Calculated properties

Ga2Ag3Ti5 (P3m1) / r²SCAN / net spin moment 0.12 Bohr magnetons per atom
MgVO3 (Cmcm) / PBEsol+SOC / net spin moment 0.20 Bohr magnetons per atom
CoY (Cmcm), cell parameters taken from YAl / PBEsol / net spin moment 0.34 Bohr magnetons per atom; vs experiment: CoY (amorphous): saturation moment per atom 0.3 μB (film, 4.2 K)
In2GaFe5 (P4/mmm), pressurized to 20 GPa / GAM / net spin moment 1.52 Bohr magnetons per atom
HgZn2Co3Zr3 (Amm2), ordering with Amm2 symmetry, 50% of pairs unlike / HSE06 / net spin moment 0.37 Bohr magnetons per atom
NbCrBa2O6 (Fm-3m), +1.6% [111] uniaxial strain / DD-r²SCANH (remark: not the ground state) / net spin moment 0.30 Bohr magnetons per atom
Al3Co4Ge (P4/mmm), pressurized to 10 GPa / HSE06 / net spin moment 0.19 Bohr magnetons per atom
VMnFeGa (P-43m) / r²SCAN (remark: doubtful: the cell isn't fully relaxed) / net spin moment 0.96 Bohr magnetons per atom; vs experiment: VMnFeGa (alloy, disordered L2_1-type Heusler, Fe/Mn mixed 50:50, Fm-3m): saturation moment per atom 0.23 μB (5 K, isothermal magnetization)